Computed values

- ordered Mg₀.₇₅Cd₀.₂₅O (Pm3̄m): r2SCAN volume 10.6 Å³/atom
- CdGa₅P₄ (R3m): RPBE volume 23.2 Å³/atom
- Cu₂NiSn (Pm): LDA volume 12.8 Å³/atom [measured: Cu2NiSn (Fm-3m): volume 13.26 Å³/atom (diffraction)]
- ordered Si₀.₅Ge₀.₅ (Cm): GFN1-xTB (tight binding) volume 23.1 Å³/atom
- MgNb₂O₆ (Cmmm): PBEsol volume 11.4 Å³/atom [measured: MgNb2O6 (Pbcn): volume 11.31 Å³/atom (diffraction)]
- Zr₂TiO₆ (P3̄m1), 6 GPa: PET-MAD-S 1.6+D3(BJ) (machine-learned potential) volume 10.1 Å³/atom
- LiOH (R3m): r2SCAN volume 7.6 Å³/atom [measured: LiOH (P4/nmm): volume 9.08 Å³/atom (diffraction)]
- VFe₂BP (Cmcm): PBE volume 10.6 Å³/atom
- InB₃N₄ (Pmm2): PBE+D3(BJ) volume 11.2 Å³/atom
- LaYLu₂O₆ (Pm): PET-OMAD-S (machine-learned potential) volume 13.8 Å³/atom
- KSrCO3F (P-6m2), -1% biaxial strain in the (0001) plane: PET-OMat-S+D3(BJ) (machine-learned potential) volume 16.0 Å³/atom [measured: unstrained KSrCO3F (P-6m2): volume 16.07 Å³/atom (293 K, diffraction)]
- CdAs (Pbca), +1.6% isotropic strain within the (001) plane: PET-OMAD-S (machine-learned potential) volume 23.7 Å³/atom
- Co₂Ag₂As (Cccm): PBE volume 15.0 Å³/atom
- AlN, -4.5% isotropic strain within the (112̄0) plane: MEAM (force field) volume 10.2 Å³/atom [measured: unstrained AlN (P63mc): volume 10.43 Å³/atom (diffraction)]
- Sc₄C₂Ge (R3m): rev-vdW-DF2 volume 18.7 Å³/atom
- Hf2ZrSe6 (P-3m1): PET-OMAD-S (machine-learned potential) volume 22.6 Å³/atom